Simulation summary

We ran AM05 on PbBF5 in Pmn21, #31 and found that its calculated band gap E_g is 5.34 eV. We ran HSE06 hybrid DFT on B5PAs3Sb in R3m, #160 and found that its calculated band gap E_g is 1.11 eV. When TaW5Mo4 in P4/mmm, #123 (-1.5% biaxial strain in the (001) plane) is calculated with DFT-LDA, the calculated band gap E_g is 0.00 eV. We ran r2SCAN meta-GGA on In2Al4N5P in P3m1, #156 and found that its calculated band gap E_g is 0.00 eV. We ran DFT-LDA on Zr3CrSe8 in P-3m1, #164 and found that its calculated band gap E_g is 0.00 eV. We ran r2SCAN meta-GGA on ordered SnS0.2Te0.8 in Imm2, #44 (at 6 GPa) and found that its calculated band gap E_g is 0.00 eV. When SiTe in Cmc21 is calculated with GLLB-SC, the calculated band gap E_g is 1.12 eV. In the lab, SiTe (amorphous) shows an optical gap of 1.24 eV (mobility edge to mobility edge transition, pump-probe reflectivity). We ran HSE06 hybrid DFT on Ga2Zn2O5 in P-3m1, #164 and found that its calculated band gap E_g is 3.41 eV. We ran HISS on ordered Na0.5Li0.5TaO3 in R3, #146 (R3 order with 100% unlike pairs) and found that its calculated band gap E_g is 5.80 eV. We ran PBEsol+U on Sc3Al in P4/mmm, #123 (on the lattice of Pu3Al) and found that its calculated band gap E_g is 0.00 eV. We ran HSE06+D3 on C20H16Br2 in P-1, #2 (-1.5% biaxial strain in the (001) plane) and found that its calculated band gap E_g is 4.21 eV. When PtSSe in P3m1, #156 (at 3 GPa) is calculated with SCAN, the calculated band gap E_g is 0.00 eV. When C3H6N8O in P21/c, #14 (at 1 GPa) is calculated with HSE06+D3(BJ), the calculated band gap E_g is 4.31 eV. When wolframite-type GaTaO4 in P2/c is calculated with r²SCANh, the calculated band gap E_g is 4.98 eV. Experimentally, it has a band gap of 4.61 eV (powder, diffuse reflectance). When XeF4 in I4/m, #87 (at 2 GPa) is calculated with GLLB-SC, the calculated band gap E_g is 5.30 eV. We ran HSE06 hybrid DFT on ordered In0.875Al0.125P in Amm2, #38 and found that its calculated band gap E_g is 1.68 eV. We ran DFT (PBEsol) on Ni5Cu7 in P3m1, #156 (+2.4% biaxial strain in the (0001) plane) and found that its calculated band gap E_g is 0.00 eV. When CuMnO2 in P-1 (+2% uniaxial strain along [100], other dimensions held) is calculated with HSE06 hybrid DFT, the calculated band gap E_g is 1.99 eV. When C18H12N2O2 in P-1, #2 is calculated with SCC-DFTB+LJ (tight binding), the calculated band gap E_g is 1.57 eV. In the lab, C18H12N2O2 (P-1) shows an optical gap of 2.1 eV (film, UV-Vis absorption onset). When Ag2PdF3Br in Amm2 (on the lattice of K2PdF3Br) is calculated with DFT (PBEsol), the calculated band gap E_g is 0.59 eV. When C12H8N4O2 in C2/m, #12 is calculated with r²SCAN+D3(BJ), the calculated band gap E_g is 1.33 eV. When Au3Pd4 in I4/mmm, #139 is calculated with MS-B86bl, the calculated band gap E_g is 0.00 eV. When BaSrCdP2 in Cmc21, #36 (on the lattice of BaSrZnP2) is calculated with DFT (PBEsol), the calculated band gap E_g is 0.85 eV. When Cu3VSe4 in P-43m (started as Cmm2) is calculated with HSE06 hybrid DFT, the calculated band gap E_g is 1.76 eV. When ZrGeO4 in Cmmm, #65 is calculated with PBEsol0, the calculated band gap E_g is 3.49 eV. We ran HSE06 hybrid DFT on B7AlAs2Sb6 in Pm, #6 and found that its calculated band gap E_g is 0.45 eV. We ran HISS on CsGeBiBr6 in P312 and found that its calculated band gap E_g is 3.87 eV. We ran DFT (PBEsol) on ordered PbS0.25Se0.25Te0.5 in Imm2, #44 and found that its calculated band gap E_g is 0.19 eV. When Cd4Te3Se in P-43m (+1.6% biaxial strain in the (001) plane, other dimensions held) is calculated with B3LYP, the calculated band gap E_g is 1.53 eV. We ran DFT (PBEsol) on Sc3Fe2Ru6Ni in R-3m and found that its calculated band gap E_g is 0.00 eV. We ran DFT (PBEsol) on Pd6NiAg in P4/mmm, #123 (+1% uniaxial strain along [001], other dimensions held) and found that its calculated band gap E_g is 0.00 eV. When ordered Hf0.8Zr0.2S2 in C2/m, #12 (+4.5% shear strain between [010] and [001]) is calculated with B3PW91, the calculated band gap E_g is 2.08 eV.